First-principles data

| compound | symmetry | case | theory | remark | result | lab value |
|---|---|---|---|---|---|---|
| sodium nitrate (NaNO3) | R32 | - | GGA-PBE | without LO-TO splitting | highest-frequency Γ mode without LO–TO splitting 1339 cm^-1 | NaNO3 (R-3c): highest zone-centre phonon = 1384 cm⁻¹ (powder, film, micro-Raman) |
| In6P5As | P3m1 | - | PW91 | doubtful: the gap is so narrow that the bands may be crossed or inverted | calculated smallest valence-to-conduction band gap at the same k-point 0.132 eV | - |
| TaTi2Ni2Si3 | Pm | - | LAK | - | near-Fermi-level density of states (DOS, window half-width ≈ 0.2 eV) 0.735 states/eV per atom | - |
| molybdenum monocarbide (MoC) | P63/mmc | - | GGA-PBE | - | E_form -0.04 eV atom⁻¹ | MoC (phase not stated): formation enthalpy = -8.368 kJ/mol (298 K) |
| Cd2STe | P3m1 | +1% uniaxial strain along [11-20] | PBE+D3 | doubtful: the gap is so narrow that the bands may be crossed or inverted | calculated smallest valence-to-conduction band gap at the same k-point 0.017 eV | - |
| β-tin(II) sulfide | Cmcm | - | GGA-PBE | - | V/N 24.9 Å3/atom | SnS (Pnma): volume = 24.19 Å³/atom (diffraction) |
| NiClI | - | nanosheet | HSE | - | net magnetization 0.67 μB per atom | - |
| La2SSe2 | P-6m2 | -1.5% biaxial strain in the (10-10) plane, other dimensions held | LDA | - | calculated electronic band gap 1.03 eV | - |
| Cd2SeTe | R-3m | - | GGA-PBEsol | - | ρ 7.320 g/cm³; mean nearest-neighbour (NN) spacing 2.870 angstrom; cell parameter a 4.077 angstrom; c 20.39 angstrom; mean distance d_avg of the 6 nearest atoms from the Cd site 2.905 angstrom | - |
| Pt2ZnSe3 | P-3m1 | - | LDA | - | near-Fermi-level density of states (DOS, window half-width ≈ 0.4 eV) 0.154 states/eV per atom | - |
| InGaO3 | R-3 | +3.6% biaxial strain in the (0001) plane | HSE06@PBE | - | calculated electronic band gap 2.38 eV | unstrained InGaO3 (β-Ga2O3 type, C2/m): band gap = 3.3 eV (approximate) |
| Ge2SSe | - | sheet | AM05 | - | electron affinity (EA) 3.36 eV | - |
| Ga2AlInAsBi3 | Cm | - | GGA-PBEsol | doubtful | near-Fermi-level density of states (DOS, window half-width ≈ 0.2 eV) 0.075 states/eV per atom | - |
| Zr2SeTe3 | P3m1 | - | GGA-PBE | - | near-Fermi-level density of states (DOS, window half-width ≈ 0.4 eV) 0.411 states/eV per atom | - |
| Nb2V2CN3 | Imm2 | +3% uniaxial strain along [001] | GGA-PBEsol | - | near-Fermi-level density of states (DOS, window half-width ≈ 0.2 eV) 0.497 states/eV per atom; strain energy 11.94 meV per atom; uniaxial stress (+ tensile, − compressive) 13.33 GPa | - |
| Sr2ZrHfO6 | P4mm | - | GGA-PBEsol | - | conduction-band effective mass 0.56 m_0 | - |
| pyrite-type PtBi2 | Pa-3 | - | PET-MAD-S 1.6 (machine-learned potential) | - | V/N 25.8 Å3/atom | volume = 25.09 Å³/atom (diffraction) |
| Sc2InGaO6 | R3 | - | GGA-PBE | - | E_form -2.58 eV atom⁻¹ | - |
| Mo2S3Se | Pm | - | PBE+D3(BJ) | - | E_form -0.93 eV atom⁻¹ | - |
| LuSc5Ta2O14 | C2 | +3.6% biaxial strain in the (001) plane | GGA-PBEsol | - | distance from oxygen to the furthest atom in its first coordination sphere 2.383 angstrom; perpendicular strain ε⊥ along the (001) normal -2.360 % | - |
| Li2MnCoP2 | P-4m2 | -1% biaxial strain in the (001) plane | GGA-PBEsol | - | frequency of the lowest Γ-point optical mode (negative values denote imaginary frequencies) 233.7 cm^-1 | - |
| Cs2Sn2PtS4 | Fmmm | - | GGA-PBE | - | V/N 35.5 Å3/atom | - |
| wurtzite aluminium phosphide | P63mc | - | GGA-PBEsol | - | cell parameter a 3.862 angstrom; c 6.340 angstrom; ρ 2.351 g/cm³; mean nearest-neighbour (NN) spacing 2.367 angstrom | AlP (zincblende, F-43m): density = 2.42 g/cm³ (298 K) |
| Cd2SSe | R-3m | - | PET-MAD-S 1.6 (machine-learned potential) | - | V/N 21.5 Å3/atom | - |